crystal	symmetry	case	method	calculated band gap [eV]	lab value
CIN	Pmmn	-	r²SCAN+D3(BJ)	4.29	-
TaWMo₂Co₁₂	P-6m2	+2% biaxial strain in the (0001) plane	optPBE-vdW	0.00	-
Ta₄NbW₅	P4/mmm	-	WC	0.00	-
Ti2Cu3	I4/mmm	+0.75% shear strain between [001] and [100]	HISS	0.00	-
FeSi-type RuSi	P213	-0.75% biaxial strain in the (111) plane	rVV10	0.22	unstrained RuSi (P213): band gap = 0.31 eV (activated resistivity)
VTe₂	P-3m1	-	DFT (LDA)	0.00	-
CN₆O	Pnma	at 2 GPa	r²SCANh	4.50	-
RhNi₃Cu₄	I4/mmm	at 15 GPa	PBEsol+DMFT	0.00	-
Sn3Ge2Si3	P3m1	-	MGGAC	0.00	-
Sr₂SiCN₄	C2/m	-	HSE06@PBE	2.66	-
ZnS	P3m1	-	hybrid DFT (HSE06)	3.31	ZnS (phase not stated): band gap = 3.6 eV (bulk)
Nb4Mo3Ru	Pmmm	+2% biaxial strain in the (001) plane, other dimensions held	r²SCAN-L	0.00	-
Na₂Nb₂Se₃S	P3m1	-	DFT (r2SCAN)	0.70	-
Ga4AlAs5	I-4	+0.5% biaxial strain in the (001) plane	HSE06@PBE	1.45	Al0.2Ga0.8As (alloy, F-43m): band gap = 1.7 eV (film, host layers of quantum well solar cell)
HfPdSb	P-62m	+0.5% biaxial strain in the (0001) plane	hybrid DFT (HSE06)	0.00	-
Cd₃S₂Se	P-4m2	-	PBEsol0	2.32	-
YWN3	R3c	-	DFT (PBEsol)	1.48	-
face-centered cubic Ar	-	-	HSE06+D3	10.19	band gap = 14.2 eV (exciton series limit in absorption and reflection)
chalcopyrite CdSnP2	I-42d	+3% biaxial strain in the (001) plane, other dimensions held	DFT (LDA)	0.00	unstrained CdSnP2 (I-42d): band gap = 1.17 eV
TlInCl6	C2	-2.4% biaxial strain in the (001) plane	M05	4.99	-
Ba₂PdS	R-3m	-	M05	1.67	-
Hg₃PbTe₄	Pm-3m	-	hybrid DFT (HSE06)	0.00	-
C	R-3m	-0.5% uniaxial strain along [0001]	DFT (LDA)	0.00	unstrained C (diamond, Fd-3m): band gap = 5.47 eV
TaS₂	R-3m	-3% uniaxial strain along [11-20], other dimensions held	HSE03	0.00	-
Fe₃Ni₄	R3	-	PBEsol+DMFT	0.00	-
Sr3Ta2O8	R-3m	+1% uniaxial strain along [1-100]	HSE06@PBE	5.71	-
CuGePS	R3m	+4.5% shear strain between [0001] and [1-100]	DFT (PBEsol)	0.00	-
SrScS2	P4/mmm	-	DFT (r2SCAN)	0.00	-
CO₂	Pbcn	at 1.5 GPa	HSE06+D3	8.44	-
Ni₅Si	Pmmn	spins alternating (100) planes	DFT (PBEsol)	0.00	-
Bi₂Te₃	Fdd2	-2% biaxial strain in the (100) plane	DFT (r2SCAN)	0.30	unstrained Bi2Te3 (R-3m): band gap = 0.14 eV (300 K, optical absorption)
Cu₂GaFeO₄	P-6m2	-	hybrid DFT (HSE06)	1.77	CuGa0.5Fe0.5O2 (alloy, delafossite, R-3m): optical gap = 3.4 eV (film, direct)